{"compound": "pyrochlore Nd₂Zr₂O₇", "method": "optB88-vdW", "V/N [Å³ per atom]": 14.1, "lab value": "volume = 13.86 Å³/atom (diffraction)"}
{"compound": "rutile MgF₂", "space_group": "P4₂/mnm", "method": "PBE", "V/N [Å³ per atom]": 11.4, "lab value": "volume = 10.87 Å³/atom (diffraction)"}
{"compound": "TlBiTe2", "space_group": "R-3m", "method": "r²SCAN-L", "V/N [Å³ per atom]": 36.0}
{"compound": "alpha-LiZnPO₄", "method": "r²SCAN+D3", "V/N [Å³ per atom]": 11.7, "lab value": "volume = 12.02 Å³/atom (diffraction)"}
{"compound": "C15 TaV2", "space_group": "Fd-3m", "method": "r²SCAN+D4", "V/N [Å³ per atom]": 14.8, "lab value": "volume = 15.29 Å³/atom (diffraction)"}
{"compound": "cubic CeIn₃", "space_group": "Pm3̄m", "method": "optB88-vdW", "V/N [Å³ per atom]": 26.2, "lab value": "volume = 25.80 Å³/atom (diffraction)"}
{"compound": "312 MAX phase Ti₃GeC₂", "method": "SCAN", "V/N [Å³ per atom]": 12.2}
{"compound": "tetragonal HoAu₂", "space_group": "I4/mmm", "method": "PBE", "V/N [Å³ per atom]": 21.0, "lab value": "volume = 20.15 Å³/atom (diffraction)"}
{"compound": "Cu3Au-type PdAu₃", "method": "r²SCAN", "V/N [Å³ per atom]": 16.8}
{"compound": "NaCl-type TmTe", "system": "4f electrons not frozen in the core", "method": "PBE+U", "V/N [Å³ per atom]": 32.9, "lab value": "volume = 27.67 Å³/atom (diffraction)"}
{"compound": "h-TbInO₃", "method": "revTPSS", "V/N [Å³ per atom]": 14.2, "lab value": "volume = 14.14 Å³/atom (273 K, diffraction)"}
{"compound": "CeS", "space_group": "Fm-3m", "method": "rVV10", "V/N [Å³ per atom]": 24.0, "lab value": "volume = 24.11 Å³/atom (diffraction)"}